Calculated properties

According to Boltzmann equation in r2SCAN+rVV10, Ag2BeSiTe4 (I-4) has a proportion of κ_L due to wave-like phonon tunnelling at 300 K (Boltzmann equation, r2SCAN) of 6.20 %, a lattice thermal conductivity anisotropy ratio κ_max/κ_min at 300 K (BTE, r2SCAN) of 1.19, a smallest eigenvalue of the κ_L tensor at 300 K (r2SCAN-BTE) of 1.31 W m⁻¹ K⁻¹, a mean phonon Γ/ω at 300 K (r2SCAN BTE) of 2.66 % and a mean κ_lat at T = 300 K obtained by solving the phonon Boltzmann equation with r2SCAN force constants of 1.48 W m⁻¹ K⁻¹.

At the Boltzmann equation in r2SCAN+rVV10 level, CsNdMnS3 (Cmcm) shows a proportion of κ_L due to wave-like phonon tunnelling at 300 K (Boltzmann equation, r2SCAN) of 5.19 % and a mean phonon Γ/ω at 300 K (r2SCAN BTE) of 1.84 %.

At the Boltzmann equation in r2SCAN+rVV10 level, AgAl3As2Te2 (P-4m2) shows a proportion of κ_L due to wave-like phonon tunnelling at 300 K (Boltzmann equation, r2SCAN) of 3.30 % and a mean phonon Γ/ω (r2SCAN+vdW, 300 K) of 2.0 %.

At the Boltzmann equation in r2SCAN+rVV10 level, RaCaMgAs2 (Cmc21) shows a proportion of κ_L due to wave-like phonon tunnelling at 300 K (Boltzmann equation, r2SCAN) of 3.95 %, a lattice thermal conductivity anisotropy ratio κ_max/κ_min at 300 K (BTE, r2SCAN) of 1.45, a smallest eigenvalue of the κ_L tensor at 300 K (r2SCAN-BTE) of 1.56 W m⁻¹ K⁻¹, a mean phonon Γ/ω at 300 K (r2SCAN BTE) of 1.74 % and an isotropically averaged lattice contribution to the thermal conductivity at 300 K (vdW-corrected r2SCAN) of 1.88 W m⁻¹ K⁻¹.

According to Boltzmann equation in r2SCAN, SmInS3 (Pmc2_1) has a proportion of κ_L due to wave-like phonon tunnelling at 300 K (Boltzmann equation, r2SCAN) of 4.60 %, a lattice thermal conductivity anisotropy ratio κ_max/κ_min at 300 K (BTE, r2SCAN) of 2.32, a smallest principal value of the lattice thermal conductivity tensor at 300 K calculated with the r²SCAN functional of 1.72 W m⁻¹ K⁻¹, a mean phonon Γ/ω at 300 K (r2SCAN BTE) of 2.37 % and a mean κ_lat at T = 300 K obtained by solving the phonon Boltzmann equation with r2SCAN force constants of 2.90 W m⁻¹ K⁻¹.

According to Boltzmann equation in r2SCAN+rVV10, PbSnTe2 (R-3m) has a proportion of κ_L due to wave-like phonon tunnelling at 300 K (Boltzmann equation, r2SCAN) of 21.00 %, a ratio of the largest to the smallest principal lattice thermal conductivity at 300 K in r2SCAN with van der Waals interactions of 1.03, a lattice thermal conductivity along the least conductive direction at 300 K (dispersion-corrected r2SCAN) of 1.11 W m⁻¹ K⁻¹, a mean phonon Γ/ω (r2SCAN+vdW, 300 K) of 6.5 % and a mean κ_lat at T = 300 K obtained by solving the phonon Boltzmann equation with r2SCAN force constants of 1.14 W m⁻¹ K⁻¹. In experiments on Pb0.5Sn0.5Te (alloy, Fm-3m), the thermal conductivity is 0.77 W/(m K) (295 K, less the electrons' part).

At the Boltzmann equation in r2SCAN+rVV10 level, Y2SnTe (P4/mmm) shows a proportion of κ_L due to wave-like phonon tunnelling at 300 K (Boltzmann equation, r2SCAN) of 0.38 % and a mean phonon Γ/ω at 300 K (r2SCAN BTE) of 0.46 %.

At the Boltzmann equation in r2SCAN level, forsterite (Mg2SiO4) (Pnma) shows a proportion of κ_L due to wave-like phonon tunnelling at 300 K (Boltzmann equation, r2SCAN) of 4.78 %, a r2SCAN anisotropy ratio (max/min) of the lattice thermal conductivity κ_L at 300 K of 2.14, a smallest principal value of the lattice thermal conductivity tensor at 300 K calculated with the r²SCAN functional of 6.54 W m⁻¹ K⁻¹, a mean fractional phonon linewidth ⟨Γ/ω⟩ at T = 300 K from r²SCAN of 1.2 % and a mean κ_lat at T = 300 K obtained by solving the phonon Boltzmann equation with r2SCAN force constants of 10.86 W m⁻¹ K⁻¹. In the lab, it shows a thermal conductivity of 3.3 W/(m K) (forsterite, ceramic).

At the Boltzmann equation in r2SCAN level, NdTeF (P4/nmm) shows a proportion of κ_L due to wave-like phonon tunnelling at 300 K (Boltzmann equation, r2SCAN) of 5.30 %, a lattice thermal conductivity anisotropy ratio κ_max/κ_min at 300 K (BTE, r2SCAN) of 1.84, a smallest eigenvalue of the κ_L tensor at 300 K (r2SCAN-BTE) of 1.66 W m⁻¹ K⁻¹, a mean fractional phonon linewidth ⟨Γ/ω⟩ at T = 300 K from r²SCAN of 4.4 % and a r²SCAN-calculated mean κ_ph at 300 K of 2.58 W m⁻¹ K⁻¹.

According to Boltzmann equation in r2SCAN+rVV10, Lu3CuGeSe7 (P63) has a proportion of κ_L due to wave-like phonon tunnelling at 300 K (Boltzmann equation, r2SCAN) of 19.39 %, a lattice thermal conductivity anisotropy ratio κ_max/κ_min at 300 K (BTE, r2SCAN) of 1.17, a smallest eigenvalue of the κ_L tensor at 300 K (r2SCAN-BTE) of 0.86 W m⁻¹ K⁻¹, a mean phonon Γ/ω at 300 K (r2SCAN BTE) of 2.91 % and a mean κ_lat at T = 300 K obtained by solving the phonon Boltzmann equation with r2SCAN force constants of 0.91 W m⁻¹ K⁻¹.

At the Boltzmann equation in r2SCAN level, NdMoO4Br (P-1) shows a proportion of κ_L due to wave-like phonon tunnelling at 300 K (Boltzmann equation, r2SCAN) of 29.67 %, a lattice thermal conductivity anisotropy ratio κ_max/κ_min at 300 K (BTE, r2SCAN) of 1.72, a smallest eigenvalue of the κ_L tensor at 300 K (r2SCAN-BTE) of 0.84 W m⁻¹ K⁻¹, a mean phonon Γ/ω at 300 K (r2SCAN BTE) of 4.44 % and a r²SCAN-calculated mean κ_ph at 300 K of 1.12 W m⁻¹ K⁻¹.

At the Boltzmann equation in r2SCAN level, MnScO3 (P2_1/c) shows a proportion of κ_L due to wave-like phonon tunnelling at 300 K (Boltzmann equation, r2SCAN) of 26.87 % and a mean phonon Γ/ω at 300 K (r2SCAN BTE) of 3.45 %.